v2-sregTM run on La2Co2I [P-6m2] finished: near-Fermi-level density of states (DOS, window half-width ≈ 0.2 eV) = 0.829 states/eV per atom
r²SCAN run on SnAuAgIn [I-4m2] finished: near-Fermi-level density of states (DOS, window half-width ≈ 0.2 eV) = 0.357 states/eV per atom
LDA run on Pt5AlGa [P4/mmm] finished: near-Fermi-level density of states (DOS, window half-width ≈ 0.2 eV) = 0.717 states/eV per atom
r²SCAN+D3(BJ)-ATM run on AuAg3 [I4/mmm], biaxial ε∥ = -1%, (001) plane finished: near-Fermi-level density of states (DOS, window half-width ≈ 0.2 eV) = 0.248 states/eV per atom, average Fermi velocity = 13.49 10⁵ m/s, energy relative to the unstrained structure = 1.237 meV atom⁻¹, average in-plane normal stress (+ tensile, − compressive) = -1.118 GPa
GGA-PBEsol run on Ti4VC4 [I4/m] finished: near-Fermi-level density of states (DOS, window half-width ≈ 0.2 eV) = 0.533 states/eV per atom, Hill shear modulus = 157.1 GPa, Hill Young's modulus EH = 381.9 GPa, single-crystal elastic constant C11 = 454.4 GPa, single-crystal elastic constant C12 = 94.89 GPa, single-crystal elastic constant C13 = 109.5 GPa
AM05 run on NbZr3C2N2 [Cmmm] finished: near-Fermi-level density of states (DOS, window half-width ≈ 0.2 eV) = 0.316 states/eV per atom
LDA run on Heusler TiPd2In finished: near-Fermi-level density of states (DOS, window half-width ≈ 0.2 eV) = 0.812 states/eV per atom, average Fermi velocity = 2.982 10⁵ m/s, Hill shear modulus = 30.89 GPa, Hill Young's modulus EH = 87.64 GPa, single-crystal elastic constant C11 = 188.1 GPa, single-crystal elastic constant C12 = 175.2 GPa
optB88-vdW run on ZrTiSe4 [P2/m] finished: near-Fermi-level density of states (DOS, window half-width ≈ 0.2 eV) = 0.207 states/eV per atom
GGA-PBEsol run on FeAl [Imma], +3% biaxial strain in the (001) plane finished: near-Fermi-level density of states (DOS, window half-width ≈ 0.2 eV) = 0.747 states/eV per atom, average Fermi velocity = 3.158 10⁵ m/s, spin polarization P close to the Fermi level = -40.44 %, maximum local spin moment = 1.964 μ_B, energy relative to the unstrained structure = 18.71 meV atom⁻¹, average in-plane normal stress (+ tensile, − compressive) = 7.773 GPa [experiment: unstrained FeAl (Pm-3m): ordered moment = 0 μB (for Fe)]
optB86b-vdW run on Ba3In2Zn [P4/mmm], fixed Ba3Mg2Zn cell finished: near-Fermi-level density of states (DOS, window half-width ≈ 0.2 eV) = 0.891 states/eV per atom
TM run on Mg2GaSi [Amm2], uniaxially strained by -2.25% along [100] finished: near-Fermi-level density of states (DOS, window half-width ≈ 0.2 eV) = 0.216 states/eV per atom, average Fermi velocity = 8.401 10⁵ m/s, energy relative to the unstrained structure = 3.395 meV atom⁻¹, applied uniaxial stress (σ > 0 for tension) = -2.846 GPa
HISS run on Sc2IrNi3 [R-3m] finished: near-Fermi-level density of states (DOS, window half-width ≈ 0.2 eV) = 0.503 states/eV per atom
LDA (VWN) run on NiAlSb [F-43m] finished: near-Fermi-level density of states (DOS, window half-width ≈ 0.2 eV) = 0.289 states/eV per atom, average Fermi velocity = 7.062 10⁵ m/s
LDA (VWN) run on TaP2 [Immm] finished: near-Fermi-level density of states (DOS, window half-width ≈ 0.2 eV) = 0.134 states/eV per atom
vdW-DF-C09 run on AgInSn [Ima2] finished: near-Fermi-level density of states (DOS, window half-width ≈ 0.2 eV) = 0.410 states/eV per atom
WC run on FeGa2Te4 [P-42m], uniaxially strained by -1.2% along [001] (remark: not the ground state) finished: near-Fermi-level density of states (DOS, window half-width ≈ 0.2 eV) = 0.346 states/eV per atom, spin polarization P close to the Fermi level = -75.24 %, maximum local spin moment = 3.052 μ_B
r²SCAN run on Y2GaTe [R-3m], fixed La2GaTe cell finished: near-Fermi-level density of states (DOS, window half-width ≈ 0.2 eV) = 0.519 states/eV per atom, average Fermi velocity = 4.368 10⁵ m/s, directionally averaged bare plasma frequency = 2.959 eV, free-carrier plasma energy in the ab plane = 3.514 eV, intraband plasma energy for polarisation parallel to the c axis = 1.249 eV, ρ0λ averaged over transport directions = 26.70 10⁻¹⁶ Ω m²
GGA-PBEsol run on NbCuNi6 [Cmmm], -3% biaxial strain in the (001) plane finished: near-Fermi-level density of states (DOS, window half-width ≈ 0.2 eV) = 0.976 states/eV per atom, energy relative to the unstrained structure = 23.73 meV atom⁻¹, average in-plane normal stress (+ tensile, − compressive) = -11.38 GPa
LDA run on ZrNbCSi [P-3m1], fixed ZrNbCGe cell finished: near-Fermi-level density of states (DOS, window half-width ≈ 0.2 eV) = 0.388 states/eV per atom
GGA-PBEsol run on TiAgSn [P63/mmc] finished: near-Fermi-level density of states (DOS, window half-width ≈ 0.2 eV) = 0.818 states/eV per atom, Hill shear modulus = 43.46 GPa, Hill Young's modulus EH = 115.8 GPa, directionally averaged bare plasma frequency = 2.542 eV, free-carrier plasma energy in the ab plane = 1.747 eV, intraband plasma energy for polarisation parallel to the c axis = 3.645 eV
rev-vdW-DF2 run on ScZr2MgN [P4/mmm], fixed ScZr2ZnN cell finished: near-Fermi-level density of states (DOS, window half-width ≈ 0.2 eV) = 0.462 states/eV per atom
r²SCAN+SOC run on ScMgLa2 [Pmm2] finished: near-Fermi-level density of states (DOS, window half-width ≈ 0.2 eV) = 1.344 states/eV per atom, average Fermi velocity = 2.367 10⁵ m/s
AM05 run on SrMgRh2Ge2 [P-3m1] finished: near-Fermi-level density of states (DOS, window half-width ≈ 0.2 eV) = 0.541 states/eV per atom
GGA-PBEsol run on Ga3AlN3Sb [R3m] (remark: doubtful) finished: near-Fermi-level density of states (DOS, window half-width ≈ 0.2 eV) = 0.167 states/eV per atom
GGA-PBEsol run on NbPt3 [Pm-3m], fixed NbIr3 cell finished: near-Fermi-level density of states (DOS, window half-width ≈ 0.2 eV) = 1.253 states/eV per atom, average Fermi velocity = 2.722 10⁵ m/s
optB88-vdW run on Hf2Sn [Cmmm] finished: near-Fermi-level density of states (DOS, window half-width ≈ 0.2 eV) = 0.701 states/eV per atom
BEEF-vdW run on InGeTe2 [R-3m], biaxially strained by +3% in the (0001) plane, cell otherwise fixed finished: near-Fermi-level density of states (DOS, window half-width ≈ 0.2 eV) = 0.533 states/eV per atom, average Fermi velocity = 6.138 10⁵ m/s, energy relative to the unstrained structure = 13.16 meV atom⁻¹, average in-plane normal stress (+ tensile, − compressive) = 2.170 GPa
WC run on PdNiAuIn [Pmmm], -1% biaxial strain in the (001) plane finished: near-Fermi-level density of states (DOS, window half-width ≈ 0.2 eV) = 0.281 states/eV per atom
GGA-PBEsol run on CuAg2Al [I4/mmm], fixed CuAg2In cell finished: near-Fermi-level density of states (DOS, window half-width ≈ 0.2 eV) = 0.328 states/eV per atom, average Fermi velocity = 10.58 10⁵ m/s
TASK run on BaNiS3 [P63/mmc] finished: near-Fermi-level density of states (DOS, window half-width ≈ 0.2 eV) = 0.167 states/eV per atom
MS0 run on Sn2CSi [C2] finished: near-Fermi-level density of states (DOS, window half-width ≈ 0.2 eV) = 0.243 states/eV per atom
AM05 run on Fe3PbGe2 [P-6m2], fixed Fe3Sn2Pb cell finished: near-Fermi-level density of states (DOS, window half-width ≈ 0.2 eV) = 0.672 states/eV per atom, spin polarization P close to the Fermi level = -20.90 %, maximum local spin moment = 2.529 μ_B